Computed values

| Formula | Space group | System | Method | Volume [Å3/atom] | observed |
|---|---|---|---|---|---|
| antifluorite Li2Te | Fm-3m | +2.4% uniaxial strain along [111] | vdW-DF | 24.9 | unstrained Li2Te (Fm-3m): volume 22.93 Å³/atom (diffraction) |
| Y3PbS4 | Pm-3m | - | PBEsol | 21.7 | - |
| VNbCN | P3m1 | - | AM05 | 9.6 | - |
| molybdenum (Mo) | - | - | PET-OMat-S (machine-learned potential) | 15.8 | volume 15.59 Å³/atom (diffraction) |
| lithium oxide (Li₂O) | #225 | - | PBE | 8.4 | volume 8.22 Å³/atom (diffraction) |
| CuAu-ordered InGaP₂ | - | - | PBEsol | 22.6 | - |
| CaZn₂P₂ | #164 | - | BLYP | 20.2 | volume 19.31 Å³/atom (diffraction) |
| CoOs3Al4 | Im-3m | - | PET-OMAD-S (machine-learned potential) | 13.0 | - |
| La4SbP3 | Pm-3m | - | PET-OMAD-S (machine-learned potential) | 28.8 | - |
| galena (PbS) | Fm-3m | +1.5% biaxial strain in the (111) plane | PBEsol | 26.0 | unstrained PbS (Fm-3m): volume 26.06 Å³/atom (250 K, diffraction) |
| B2 ScRu | - | - | r²SCAN | 16.3 | volume 16.43 Å³/atom (diffraction) |
| boron suboxide (B₆O) | #166 | biaxially strained by -3% in the (0001) plane | PBEsol | 6.9 | unstrained B6O (R-3m): volume 7.34 Å³/atom (diffraction) |
| NaNCO | #160 | - | MACE-MPA-0 (machine-learned potential) | 15.0 | volume 13.93 Å³/atom (diffraction) |
| BaAlGeH | #156 | biaxially strained by -2% in the (0001) plane | r²SCAN | 20.9 | unstrained BaAlGeH (P3m1): volume 21.32 Å³/atom (300 K, diffraction) |
| zinc telluride (ZnTe) | - | - | PBE | 29.3 | volume 28.08 Å³/atom (diffraction) |
| fluorite calcium fluoride | - | - | PET-OMat-S (machine-learned potential) | 14.0 | volume 13.58 Å³/atom (diffraction) |
| B2 YMg | #221 | - | r²SCAN | 27.8 | volume 27.20 Å³/atom (diffraction) |
| NiAs-type IrSn | #194 | biaxially strained by -0.8% in the (0001) plane | PBEsol | 19.0 | unstrained IrSn (P63/mmc): volume 19.05 Å³/atom (diffraction) |
| KTaS3 | Pm-3m | - | LAK | 23.2 | - |
| half-Heusler YNiBi | F-43m | - | PET-OMAD-S (machine-learned potential) | 21.8 | - |
| Ti2Mo2CN | I-4m2 | - | PBEsol | 12.4 | - |
| Y₃ZrB₈ | #191 | - | PBEsol | 11.4 | - |
| perovskite KMgF3 | Pm-3m | - | vdW-DF-cx | 13.2 | volume 12.67 Å³/atom (diffraction) |
| Pd₃Pb | #221 | - | r²SCAN | 16.9 | volume 16.16 Å³/atom (diffraction) |